Computed values

At the r²SCAN level, rhombohedral GaLiSiO<sub>4</sub> (space group R3, no. 146) shows a V/N of 12 Å³/atom. When it is measured, the volume is 11.64 Å³/atom (diffraction).

At the r2SCAN+D4 level, tetragonal LiBH<sub>4</sub> (space group P4<sub>2</sub>/nmc, no. 137) shows a V/N of 7 Å³/atom.

At the PBE level, monoclinic Al<sub>2</sub>YLaO<sub>6</sub> (space group P2<sub>1</sub>/m, no. 11) shows a V/N of 11 Å³/atom.

According to r²SCAN, monoclinic Sc<sub>2</sub>BaOF<sub>6</sub> (space group Pm, no. 6) has a V/N of 14 Å³/atom.

According to r²SCAN, orthorhombic MnPtC<sub>2</sub>N<sub>2</sub> (space group Cmcm, no. 63) has a V/N of 12 Å³/atom.

At the r2SCAN+U level, orthorhombic Fe<sub>5</sub>LiO<sub>8</sub> (space group Imma, no. 74) shows a V/N of 10 Å³/atom. In the lab, Fe5LiO8 (P4332) shows a volume of 10.28 Å³/atom (diffraction).

At the r²SCAN level, cubic IrRh<sub>3</sub>Fe<sub>4</sub> (space group Im-3m, no. 229) shows a V/N of 13 Å³/atom.

According to PBE, BaLa2MnTe5 (space group I4/mcm) has a V/N of 34 Å³/atom.